crystal; symmetry; theory; remark; result; experimental value
monoclinic Ga2S3; Cc; r²SCAN+D4; -; ω_max(Γ) with LO-TO splitting 435 cm^-1; Ga2S3 (γ, F-43m): zone-centre LO phonon 10.8 THz (298 K, infrared reflectivity)
α-lithium zinc orthophosphate; -; DFT (LDA); -; "length of lattice vector a 17.015 angstrom; lattice parameter b 9.587 angstrom; length of lattice vector c 16.834 angstrom; unit cell parameter beta 111.18 deg"; -
cubic potassium metatantalate; -; DFT-HSE06; -; "C33 466 GPa; C44 110 GPa; C66 110 GPa"; C44 109 GPa (cubic, single crystal, 298 K)
cadmium thiogallate (CdGa2S4); -; DFT-PBE; -; calculated energy gap 2.1 eV; band gap 3.4 eV (indirect, optical absorption)
orthorhombic caesium lead bromide; -; LAK; it relaxed far from the starting structure; formation enthalpy -1.5 eV atom⁻¹; -
PrFe4P12 (praseodymium iron phosphide); Im-3; DFT-r2SCAN; -; length of lattice vector a 7.798 angstrom; a = 7.812 Å (single crystal, 300 K, synchrotron X-ray azimuthal scan)
B2 HfCo; Pm-3m; DFT (LDA); -; magnetic moment 0.0 μB per atom; -
nickelous sulfate; Cmcm; r²SCAN0; -; spin magnetic moment μ_S on the nickel atom 1.77 μB; ordered moment 2.1 μB (CrVO4 type, for Ni, neutron diffraction)